Calculated properties

monoclinic TlMnF4 (space group C2/c, monoclinic) / r2SCAN+U (remark: the magnetic order is undecided) / largest site-resolved magnetic moment 3.29 Bohr magnetons / μ0M 0.51 T / lowest energy among non-FM spin configurations, referenced to FM 0.0 meV per magnetic atom [measured: TlMnF4 (phase not stated): ordered moment 3.13 μB (for Mn, 1.34 K, neutron powder diffraction)]
Heusler Pd2MnGe / r²SCAN / largest site-resolved magnetic moment 4.11 Bohr magnetons / μ0M 0.85 T / Fermi-level spin polarization magnitude 6 % / lowest energy among non-FM spin configurations, referenced to FM 29 meV per magnetic atom [measured: saturation moment per atom 0.8 μB (L21, spontaneous magnetisation at 4.2 or 5 K)]
monoclinic Eu2Os2B2C (space group C2/m, monoclinic) / r²SCAN / largest site-resolved magnetic moment 6.61 Bohr magnetons / μ0M 0.00 T / Fermi-level spin polarization magnitude 0.00 % / lowest energy among non-FM spin configurations, referenced to FM -7 meV per magnetic atom
NaPdF3 (space group Pnma) / r²SCAN / largest site-resolved magnetic moment 1.31 Bohr magnetons / μ0M 0.00 T / lowest energy among non-FM spin configurations, referenced to FM -152 meV per magnetic atom
orthorhombic Cu3VO6 (space group Cmc21, orthorhombic) / r2SCAN+U / largest site-resolved magnetic moment 0.70 Bohr magnetons / μ0M 0.00 T / lowest energy among non-FM spin configurations, referenced to FM -1 meV per magnetic atom
trigonal Ba3NiTa2O9 (space group P-3m1, trigonal) / r²SCAN / largest site-resolved magnetic moment 1.69 Bohr magnetons / μ0M 0.00 T / lowest energy among non-FM spin configurations, referenced to FM -1 meV per magnetic atom
Na2Ni7O14 (space group P-1) / r2SCAN+U / largest site-resolved magnetic moment 0.93 Bohr magnetons / μ0M 0.00 T / lowest energy among non-FM spin configurations, referenced to FM -5 meV per magnetic atom
Ti2VIn (space group Cmcm) / r²SCAN (remark: the magnetic order is undecided) / largest site-resolved magnetic moment 1.91 Bohr magnetons / μ0M 0.00 T / Fermi-level spin polarization magnitude 0.00 % / lowest energy among non-FM spin configurations, referenced to FM -3 meV per magnetic atom
hexagonal Zn2Co3O8 (space group P63mc, hexagonal) / r²SCAN (remark: the magnetic order is undecided) / largest site-resolved magnetic moment 0.66 Bohr magnetons / μ0M 0.27 T / lowest energy among non-FM spin configurations, referenced to FM 0.0 meV per magnetic atom
cubic CrRh3 (space group Pm-3m, cubic) / r²SCAN / largest site-resolved magnetic moment 2.85 Bohr magnetons / μ0M 0.00 T / Fermi-level spin polarization magnitude 0.00 % / lowest energy among non-FM spin configurations, referenced to FM -41 meV per magnetic atom
CaPb2RuO6 (space group P21/c) / r²SCAN / largest site-resolved magnetic moment 1.21 Bohr magnetons / μ0M 0.17 T / Fermi-level spin polarization magnitude 100 % / lowest energy among non-FM spin configurations, referenced to FM 6 meV per magnetic atom
cubic LiThIr4 (space group F-43m, cubic) / r²SCAN (remark: the magnetic order is undecided) / largest site-resolved magnetic moment 0.13 Bohr magnetons / μ0M 0.06 T / Fermi-level spin polarization magnitude 25 % / lowest energy among non-FM spin configurations, referenced to FM 1 meV per magnetic atom
A-site-ordered perovskite NdCu3Fe4O12 / r²SCAN (remark: 4f moments left out) / largest site-resolved magnetic moment 3.36 Bohr magnetons / μ0M 0.83 T / Fermi-level spin polarization magnitude 92 % / lowest energy among non-FM spin configurations, referenced to FM 18 meV per magnetic atom
PtCrSbO6 (space group P21) / r2SCAN+U / largest site-resolved magnetic moment 2.45 Bohr magnetons / μ0M 0.00 T / lowest energy among non-FM spin configurations, referenced to FM -6 meV per magnetic atom
monoclinic MnPt2Se6 (space group C2/m, monoclinic) / r²SCAN (remark: the magnetic order is undecided) / largest site-resolved magnetic moment 3.74 Bohr magnetons / μ0M 0.21 T / Fermi-level spin polarization magnitude 51 % / lowest energy among non-FM spin configurations, referenced to FM 4 meV per magnetic atom
orthorhombic ScCrC2 (space group Pmmn, orthorhombic) / r²SCAN (remark: the magnetic order is undecided) / largest site-resolved magnetic moment 1.21 Bohr magnetons / μ0M 0.31 T / Fermi-level spin polarization magnitude 3 % / lowest energy among non-FM spin configurations, referenced to FM 5 meV per magnetic atom
SrVS3 (space group Cmc21) / r²SCAN (remark: the magnetic order is undecided) / largest site-resolved magnetic moment 0.91 Bohr magnetons / μ0M 0.10 T / lowest energy among non-FM spin configurations, referenced to FM 0.0 meV per magnetic atom
tetragonal CaLa2Sb2 (space group I4/mmm, tetragonal) / r2SCAN+rVV10 / largest site-resolved magnetic moment 0.07 Bohr magnetons / μ0M 0.00 T / Fermi-level spin polarization magnitude 0.00 % / lowest energy among non-FM spin configurations, referenced to FM -12 meV per magnetic atom
Tb2Co3Ge5 (space group Ibam) / r²SCAN (remark: 4f moments left out) / largest site-resolved magnetic moment 0.94 Bohr magnetons / μ0M 0.07 T / Fermi-level spin polarization magnitude 10 % / lowest energy among non-FM spin configurations, referenced to FM 6 meV per magnetic atom
olivine LiCoAsO4 / r2SCAN+U / largest site-resolved magnetic moment 2.61 Bohr magnetons / μ0M 0.00 T / lowest energy among non-FM spin configurations, referenced to FM -13 meV per magnetic atom
tetragonal Gd2Cu2As3O (space group P4/nmm, tetragonal) / r²SCAN (remark: the magnetic order is undecided) / largest site-resolved magnetic moment 7.04 Bohr magnetons / μ0M 0.00 T / Fermi-level spin polarization magnitude 0.00 % / lowest energy among non-FM spin configurations, referenced to FM -4 meV per magnetic atom
hexagonal ZnTi6N4 (space group P63/mmc, hexagonal) / r²SCAN (remark: the magnetic order is undecided) / largest site-resolved magnetic moment 0.11 Bohr magnetons / μ0M 0.05 T / Fermi-level spin polarization magnitude 13 % / lowest energy among non-FM spin configurations, referenced to FM 2 meV per magnetic atom
monoclinic Mn3Cr(PO4)4 (space group Pm, monoclinic) / r2SCAN+U / largest site-resolved magnetic moment 3.30 Bohr magnetons / μ0M 0.04 T / lowest energy among non-FM spin configurations, referenced to FM -8 meV per magnetic atom
orthorhombic Nd3FeO6 (space group Cmc21, orthorhombic) / r²SCAN (remark: 4f moments left out) / largest site-resolved magnetic moment 3.63 Bohr magnetons / μ0M 0.39 T / lowest energy among non-FM spin configurations, referenced to FM 1 meV per magnetic atom
rhombohedral PaCo12B6 (space group R-3m, rhombohedral) / r²SCAN / largest site-resolved magnetic moment 1.34 Bohr magnetons / μ0M 0.55 T / Fermi-level spin polarization magnitude 10 %
ZnMnTi2O6 (space group R3) / r2SCAN+U / largest site-resolved magnetic moment 4.15 Bohr magnetons / μ0M 0.00 T / lowest energy among non-FM spin configurations, referenced to FM -2 meV per magnetic atom
trigonal DyCrTeO6 (space group P-31c, trigonal) / r2SCAN+U (remark: 4f moments left out) / largest site-resolved magnetic moment 2.42 Bohr magnetons / μ0M 0.00 T / lowest energy among non-FM spin configurations, referenced to FM -5 meV per magnetic atom
monoclinic LiVOF3 (space group P21, monoclinic) / r2SCAN+U (remark: the magnetic order is undecided) / largest site-resolved magnetic moment 0.76 Bohr magnetons / μ0M 0.17 T / lowest energy among non-FM spin configurations, referenced to FM 0.0 meV per magnetic atom
orthorhombic Ba2MnS3 (space group Pnma, orthorhombic) / r²SCAN / largest site-resolved magnetic moment 4.11 Bohr magnetons / μ0M 0.00 T / lowest energy among non-FM spin configurations, referenced to FM -46 meV per magnetic atom [measured: ordered moment 3.38 μB (orthorhombic Pnma, single crystal, for Mn, 4 K, single-crystal neutron diffraction)]
Cu2VO5 (space group Pnnm) / r2SCAN+U / largest site-resolved magnetic moment 0.67 Bohr magnetons
rhombohedral BiNi2InO6 (space group R3, rhombohedral) / r²SCAN / largest site-resolved magnetic moment 1.59 Bohr magnetons / μ0M 0.00 T / Fermi-level spin polarization magnitude 17 % / lowest energy among non-FM spin configurations, referenced to FM -69 meV per magnetic atom
LiCo8O16 (space group P-1) / r2SCAN+U+rVV10 (remark: the magnetic order is undecided) / largest site-resolved magnetic moment 1.04 Bohr magnetons / μ0M 0.05 T